First-principles data

Pd$_{7}$Au (Fm$\bar{3}$m, No. 225), Co$_{\mathrm{Pd}}$ center (next to 2 Au and 10 Pd), 14.3% Co doping / rev-vdW-DF2 (remark: doubtful) / electron spin polarization in an energy window around E$_{F}$ -42.86 % / net spin magnetization integrated over the cell 4.014 μB
ScTiSi (001) surface (P4/nmm, No. 129), 7.2-Å-thick slab / vdW-DF-cx / average DOS within approximately ±0.2 eV of the Fermi level 0.760 states/eV per atom
Sr3ScCrO6 (R-3c) / DSH (remark: not the ground state) / theoretical maximum gap around the Fermi energy 6.317 eV / theoretical highest occupied to lowest unoccupied eigenvalue gap 6.317 eV / highest spin magnetic moment among all atomic sites 2.653 μB
In4Au3SnBi (P3m1), Ge substituting for In (site 4 of 4), 1 in 16 / r2SCAN+SOC / average DOS within approximately ±0.4 eV of the Fermi level 0.331 states/eV per atom
Ta$_{3}$Mo$_{4}$ (0001) surface (R$\bar{3}$m, No. 166), 19.5-Å-thick slab / hybrid DFT (HSE06) / average DOS within approximately ±0.2 eV of the Fermi level 0.528 states/eV per atom
WP$_{4}$ (001) surface (C2/c, No. 15), 5.4-Å-thick slab / DFT (r2SCAN) / vacuum work function 5.18 eV
CaPdIn (P31m, No. 157), Li$_{\mathrm{Pd}}$ center (next to 3 Ca and 6 In), sublattice concentration 1/9 / HSEsol / average DOS within approximately ±0.4 eV of the Fermi level 0.392 states/eV per atom
Cu$_{2}$HgGeS$_{3}$Se (010) surface (Cm, No. 8), 3.9-Å-thick slab / hybrid DFT (HSE06) / IP 6.50 eV
MgHfZrPd (110) surface (P4mm, No. 99), 6.9-Å-thick slab / r2SCAN+SOC / vacuum work function 3.82 eV
NpP (Fm$\bar{3}$m, No. 225) / DFT (PBEsol) / length of lattice vector a 5.522 angstrom; vs observed: a = 5.615 Å (300 K)
Au$_{2}$In, (101) surface slab, thickness t ≈ 9 Å / HSE12 (remark: doubtful: this k-mesh is coarse for a metal) / vacuum work function 4.54 eV
HfZrAsP (P6$_{3}$mc, No. 186), Ti$_{\mathrm{Zr}}$ center, sublattice concentration 1/8 / hybrid DFT (HSE06) / average DOS within approximately ±0.4 eV of the Fermi level 0.220 states/eV per atom
RbNa$_{2}$TaSe$_{4}$ (100) surface (I$\bar{4}$2m, No. 121), 15.1-Å-thick slab / hybrid DFT (HSE06) / theoretical energy band gap 2.82 eV
Ca$_{6}$Ag$_{5}$PdAl$_{9}$ (P$\bar{1}$, No. 2), dopant pair: middle / hybrid DFT (HSE06) / average DOS within approximately ±0.4 eV of the Fermi level 0.364 states/eV per atom
Sb$_{2}$SeTe$_{2}$ (P2/m, No. 10), nanosheet, 1L nanosheet / DFT-LDA / CBM depth below vacuum 4.84 eV
Al$_{2}$O$_{3}$ (010) surface (P2$_{1}$/c, No. 14), 12.0-Å-thick slab / HSE12s (remark: doubtful: it includes the strain energy of another functional's geometry) / surface energy per unit area 1.27 J m⁻²; vs observed: Al2O3 (phase not stated): mean surface energy = 0.905 J/m² (face)
Ga$_{4}$AlP$_{3}$Sb$_{2}$ (010) surface (Cm, No. 8), 4.0-Å-thick slab / hybrid DFT (HSE06) / theoretical energy band gap 2.28 eV
CuAl$_{2}$O$_{4}$ (I4$_{1}$/amd, No. 141), Sn$_{\mathrm{Cu}}$ center, sublattice concentration 1/4 / DFT (r2SCAN) (remark: doubtful: it includes the strain energy of another functional's geometry) / substitution energy -1.89 eV
Rb$_{3}$As$_{2}$ (110) surface (C2/c, No. 15), 12.6-Å-thick slab / hybrid DFT (HSE06) / theoretical energy band gap 0.00 eV
YbPtGe (Pnma, No. 62) / OFR2 (remark: doubtful: it includes the strain energy of another functional's geometry) / formation energy from the elements -1.12 eV per atom
Ca2PtAuN (P4/mmm), P substituting for N, 1 in 8 / DFT (r2SCAN) / average DOS within approximately ±0.4 eV of the Fermi level 0.421 states/eV per atom
KRuS$_{3}$ (R$\bar{3}$m, No. 166) / PBEsol+DMFT / largest long-lived d-shell local moment in the paramagnetic state 0.093 μB / largest equal-time local magnetic moment of any d shell 1.541 μB / quasi-particle mass in units of the bare band mass 1.099
WMoRh$_{2}$ (I4/mmm, No. 139), neutral V$_{\mathrm{Rh}}$ center, supercell of 32 atoms / TM / average DOS within approximately ±0.4 eV of the Fermi level 0.683 states/eV per atom
ZrRuRhGa (110) surface (F$\bar{4}$3m, No. 216), 6.6-Å-thick slab / hybrid DFT (HSE06) (remark: doubtful: it includes the strain energy of another functional's geometry) / surface energy per unit area 2.29 J m⁻²